Calculated properties

[r2SCAN+rVV10] CrVO4-type indium phosphate: volume per atom = 12.0 Å³/atom [expt.: volume 11.75 Å³/atom (diffraction)]
[DFT-r2SCAN] Ta2Te (P4/nmm): r2SCAN plasma frequency = 2.23 eV, r2SCAN square-wire resistivity ρ (w = 8 nm, T = 300 K) = 210.3 μΩ cm, Ziman resistivity ρ_e-ph at T = 77 K (r²SCAN) = 48.01 μΩ cm, r2SCAN phonon-limited TCR at room temperature = 0.35 % per K, r2SCAN Drude scattering time τ at room temperature = 4.1 fs, resistivity anisotropy ρ_max/ρ_min = 3.99
[DFT-r2SCAN] Ti2FeOs (Fm-3m): lowest principal value of ρ_e-ph at room temperature from the r2SCAN functional = 5.91 μΩ cm, ratio of the largest to the smallest principal resistivity calculated with r2SCAN = 1, Ziman resistivity ρ_e-ph at T = 77 K (r²SCAN) = 0.53 μΩ cm, r2SCAN phonon-limited TCR at room temperature = 0.403 % per K, Drude relaxation time at room temperature = 60.8 fs, r2SCAN plasma frequency = 3.69 eV
[DFT-r2SCAN] SiYZn (P63/mmc): theoretical bandgap energy = 0.00 eV
[DFT-PBEsol] BeNaO4Ta (Pnma): magnetic moment per atom = 0.00 μ_B/atom
[DFT-r2SCAN] CaCl6Cs2Ge (Fm-3m): r2SCAN starting-point direct band gap = 4.10 eV
[anisotropic Eliashberg theory in PBEsol] InNTi2 MAX phase: T_c (aniso. Eliashberg) = 1.3 K [expt.: superconducting temperature 7.3 K (Cr2AlC type, polycrystal, resistivity)]
[DFT-r2SCAN] BiRuTh (F-43m): largest site-resolved magnetic moment = 0.34 μB, volume magnetization μ_0M = 0.11 T, magnitude of the spin polarisation P at the Fermi energy = 49 %, energy change from FM to the most stable non-FM ordering = 11 meV per magnetic atom